Simulation summary

InNi2Np2 (space group P4/mbm, tetragonal), uniaxially strained by +1.2% along [110] | DFT (PBEsol) (remark: not the ground state) | average Poisson strain: -0.423 %
Al3As2Ga5Sb6 (space group Cm, monoclinic) | B1WC | calculated band gap: 1.16 eV
Mg2FeH6 (space group Fm-3m), +4.5% shear strain between [110] and [001] | r2SCAN meta-GGA | lowest Γ-point phonon frequency excluding acoustic modes (imaginary reported as negative): 137.3 1/cm
FeNiPd (space group Amm2, orthorhombic) | SevenNet-l3i5 (machine-learned potential) | lowest Γ-point phonon frequency excluding acoustic modes (imaginary reported as negative): 85.58 1/cm
AgB2LiS4 (space group I-4, tetragonal), shear strain of +3.38% between the [110] and [001] directions | PBEsol+D3(BJ) | electron effective mass: 0.44 m0
cristobalite-type GeO2 (space group P41212, tetragonal) | DFT (PBEsol) | static dielectric constant: 5.7; vs experiment: GeO2 (P42/mnm): static permittivity 14.5 (single crystal, in the basal plane, infrared reflectance)
Se3TeTiZr (space group Cm, monoclinic), pressure: 3 GPa | TM | N(E) within ~0.2 eV of E_F: 0.223 states/eV per atom
Ba2O9PbSrZr2 (space group P-3m1, trigonal) | SCAN | reciprocal of the direction-averaged inverse hole effective mass: 1.257 m0
Hf3NNb (space group Pm-3m, cubic) | PBEsol+DMFT | max. long-lived d moment (PM state): 0.135 μB | instantaneous d-shell moment (maximum over sites): 1.760 μB | quasiparticle mass enhancement factor m*/m_b: 1.052
Al4GeS10Si (space group P1, triclinic) | HSE06 hybrid DFT | electron effective mass: 0.92 m0
BiCa2I (space group R-3m, rhombohedral) | DFT-LDA | ΔH_f: -1.35 eV per atom
O6SnSr2Ti (space group Pmm2, orthorhombic) | LAK (remark: doubtful: it includes the strain energy of another functional's geometry) | ΔH_f: -3.01 eV per atom
bcc Fe (space group Im-3m, cubic), +3% equibiaxial strain in (110) | LDA (VWN) | net magnetic moment μ: 2.13 μB/atom; vs experiment: unstrained Fe (bcc, Im-3m): saturation moment per atom 2.2 μB
C10H20N6NiO8S2 (space group P-1), at 0.5 GPa | HSE06+D3(BJ) (remark: doubtful: the cell isn't fully relaxed) | calculated band gap: 3.65 eV
Ag2MgSe4Te (space group Imma, orthorhombic) | HSE06 hybrid DFT (remark: doubtful: it includes the strain energy of another functional's geometry) | ΔH_f: -0.36 eV per atom
CGa2Sc4 (space group I4/mmm, tetragonal), lattice parameters set to Y4CGa2 values | HSE06 hybrid DFT | Voigt–Reuss–Hill shear modulus: 16.67 GPa | Young's modulus (Voigt–Reuss–Hill average): 34.77 GPa | stiffness matrix element C11: 78.22 GPa | stiffness matrix element C12: -17.28 GPa | stiffness matrix element C13: 2.34 GPa | stiffness matrix element C33: 11.86 GPa
WMo2S6 (space group P-6m2) | r²SCAN+D3(BJ) | atomic volume: 18.4 A^3/atom
Ruddlesden-Popper O4SnSr2 (space group I4/mmm, tetragonal) | r2SCAN meta-GGA | electron effective mass: 0.36 m0
AlO4W (space group Cmmm, orthorhombic), uniaxially strained by -1.5% along [010] | PET-OMAD-S (machine-learned potential) | atomic volume: 9.8 A^3/atom; vs experiment: unstrained AlO4W (C2/m): volume 9.78 Å³/atom (diffraction)
Au8TaZr (space group Cmmm, orthorhombic) | r2SCAN meta-GGA | ΔH_f: -0.16 eV per atom
Sn2Te6Ti (space group R-3, rhombohedral) | r²SCAN+rVV10 | N(E) within ~0.2 eV of E_F: 0.675 states/eV per atom
Cu2HfScSi2 (space group P21/m, monoclinic), +1.2% equibiaxial strain in (100) | DFT (PBEsol) | atomic volume: 15.3 A^3/atom
MoS4Te2W2 (space group Cm, monoclinic), uniaxially strained by -2% along [010] | HSE06+D3(BJ) | calculated smallest valence-to-conduction band gap at the same k-point: 1.882 eV
In5P2Sb3 (space group Immm) | GAM | N(E) within ~0.2 eV of E_F: 0.529 states/eV per atom
Ga3InN4 (space group Pmm2, orthorhombic) | PET-OMat-S (machine-learned potential) | atomic volume: 12.8 A^3/atom
AlFe3 (space group Fm-3m, cubic), -2% equibiaxial strain in (111) | r2SCAN meta-GGA | N(E) within ~0.2 eV of E_F: 0.887 states/eV per atom | mean Fermi velocity ⟨v_F⟩: 3.099 10⁵ m/s | spin polarisation near the Fermi level: -61.64 % | highest spin moment of any atom: 2.611 μB; vs experiment: unstrained AlFe3 (D03, Fm-3m): ordered moment 1.46 μB (for Fe, 298 K, A site, neutron diffraction)
Cu2I6Te (space group R-3, rhombohedral) | rVV10 | reciprocal of the direction-averaged inverse hole effective mass: 0.615 m0 | Voigt–Reuss–Hill shear modulus: 7.76 GPa | Young's modulus (Voigt–Reuss–Hill average): 20.48 GPa | stiffness matrix element C11: 36.92 GPa | stiffness matrix element C12: 15.61 GPa
CuFeGa2 (space group P4/mmm, tetragonal) | SevenNet-0 (machine-learned potential) | atomic volume: 13.0 A^3/atom
Cd4MnS4Se (space group I-4, tetragonal), (001)-layered antiferromagnetic order | DFT (PBEsol) | net magnetic moment μ: 0.00 μB/atom
GaIrTe8V3 (space group R3m, rhombohedral) | PBEsol+DMFT | max. long-lived d moment (PM state): 0.917 μB | instantaneous d-shell moment (maximum over sites): 2.071 μB | quasiparticle mass enhancement factor m*/m_b: 2.095
N2PbSiSn4 (space group P2/m, monoclinic) | HSE06 hybrid DFT | bulk modulus B: 66 GPa
beta-MgMoO4, uniaxially strained by +4.5% along [100] | DFT-LDA | calculated band gap: 3.64 eV; vs experiment: unstrained MgMoO4 (C2/m): band gap 4.97 eV (single crystal, optical absorption edge)